Simulation summary

Formula  Symmetry  System  Theory  Polycrystalline Poisson's ratio ν (Hill average)  Longitudinal wave speed cL in a polycrystal [km/s]  Polycrystalline transverse sound velocity [km/s]  Elastic-constant Debye temperature TD [K]  observed
indium antimonide  -  -  PBEsol  0.294  3.506  1.892  192.8  Poisson's ratio = 0.27 (sphalerite), longitudinal speed of sound = 3.66 km/s (298 K), transverse speed of sound = 1.91 km/s (293 K), Debye temperature = 203 K (referred to 0 K)
B1 cadmium selenide  -  -  PBEsol  0.313  3.975  2.074  244.9  CdSe (P63mc): Poisson's ratio = 0.37, longitudinal speed of sound = 3.86 km/s (300 K), transverse speed of sound = 1.54 km/s (single crystal, 300 K, piezoelectrically active shear mode), Debye temperature = 180 K
cubic Laves phase Au2Bi  -  -  PBEsol  0.392  3.178  1.339  163.8  Debye temperature = 153 K (cubic Laves phase, single crystal, calorimetric, low-temperature heat capacity)
B1 barium telluride  -  -  PBEsol  0.266  3.267  1.845  175.8  -
zinc-blende InP  F-43m  -  PBEsol  0.292  4.777  2.591  292.8  Poisson's ratio = 0.369 (zincblende, single crystal, 300 K, stress and transverse strain within {111} plane, from measured elastic constants, ultrasonic wave velocities), longitudinal speed of sound = 5.16 km/s, transverse speed of sound = 3.1 km/s, Debye temperature = 321 K
rock salt hafnium carbide  Fm-3m  -  PBEsol  0.196  6.306  3.878  553.3  Poisson's ratio = 0.18 (cubic), Debye temperature = 553 K (from elastic constants, per gram-atom of alloy)
boron nitride  F-43m  at 5 GPa  PBEsol  0.130  16.23  10.58  1923  BN (F-43m) at ambient pressure: Debye temperature = 1860 K (calorimetric, T→0 limit from published cryogenic heat capacities); BN (cubic, F-43m) at ambient pressure: Poisson's ratio = 0.12 (polycrystal, 298 K); BN (zinc blende, F-43m) at ambient pressure: longitudinal speed of sound = 16420 m/s (average calculated from measured elastic moduli); BN (zincblende, F-43m) at ambient pressure: transverse speed of sound = 10780 m/s (orientational average, from measured elastic moduli)